LDA gives CoPtSi4 (space group R-3m) (remark: doubtful: it includes the strain energy of another functional's geometry) a formation energy of -0.55 eV/atom.
SevenNet-0 (machine-learned potential) predicts that HfSnO4 (space group Cmmm) has a total energy with respect to the P-4m2 structure of -100.0 meV/atom.
PBE+D3(BJ) gives ordered W0.75Mo0.25Te2 (space group Pm) (+0.75% uniaxial strain along [001]) a cell volume per atom of 24.7 Å^3/atom.
PBE predicts that In2PSb (space group P3m1) (on the lattice of In2PAs) has a mean distance to the closest neighbouring atom of 2.569 Å and a mean Sb-site bond distance (CN = 4) of 2.720 Å.
r²SCAN predicts that YLaSiGeO7 (space group P1) (+2.4% biaxial strain in the (010) plane) has an effective mass of electrons of 0.51 m_0.
r²SCAN predicts that WRe2 (space group Fmmm) has a density of electronic states g(E) within roughly 0.2 eV on either side of the Fermi level of 0.797 states/eV per atom and an average vF of 7.461 10⁵ m/s.
r²SCAN gives ordered Ta0.5Nb0.5N (space group P-6m2) (-1.5% biaxial strain in the (0001) plane) a density of electronic states g(E) within roughly 0.2 eV on either side of the Fermi level of 0.157 states/eV per atom and an average vF of 4.357 10⁵ m/s.
PBEsol predicts that rock-salt hafnium(III) nitride has a density of electronic states g(E) within roughly 0.2 eV on either side of the Fermi level of 0.300 states/eV per atom, an average vF of 10.96 10⁵ m/s, a G_Hill of 168.8 GPa, a polycrystalline Young's modulus (Hill) of 424.4 GPa, an elastic stiffness coefficient c11 of 650.2 GPa and an elastic stiffness coefficient c12 of 112.2 GPa. When it is measured, the shear modulus is 174 GPa (rock salt), the Young's modulus is 498 GPa (rock salt, orientation average from single-crystal elastic constants), the C11 is 679 GPa (295 K, neutron scattering) and the C12 is 119 GPa (295 K, neutron scattering).